Calculated properties

DFT-LDA run on SnTiO4 [Cmmm] finished: volume = 10.9 A^3/atom
DFT-LDA run on tetragonal SrSi2 finished: volume = 21.5 A^3/atom; vs expt.: volume = 22.63 Å³/atom (diffraction)
optB88-vdW run on CuPt-ordered Ga2SbAs [R3m] finished: volume = 26.8 A^3/atom
DFT (PBE) run on ZnGeTi2O6 [R3], -3% biaxial strain in the (0001) plane finished: volume = 11.2 A^3/atom
PBE+U run on Mg3B2CrO8 [Pc] finished: volume = 9.8 A^3/atom
CHGNet 0.3.0 (machine-learned potential) run on Ti3ZrSi2Ge2 [Pm] finished: volume = 16.3 A^3/atom
LDA+U run on GeSiO4 [P63mc] finished: volume = 18.9 A^3/atom
DFT (PBE) run on wurtzite InN [P6_3mc] finished: volume = 16.1 A^3/atom; vs expt.: volume = 15.39 Å³/atom (diffraction)